Computed values

We ran r2SCAN on AlB2-type ScB2 and found that its atomic volume is 10.1 Å³ per atom. In the lab, it shows a volume of 10.08 Å³/atom (diffraction). When TaSbO5 in I4mm, No. 107 (20 GPa) is calculated with PBEsol (remark: doubtful), the shortest center-to-vertex distance in the Sb coordination polyhedron is 1.834 Å and the maximum distance from Sb to its first-shell neighbors is 1.852 Å.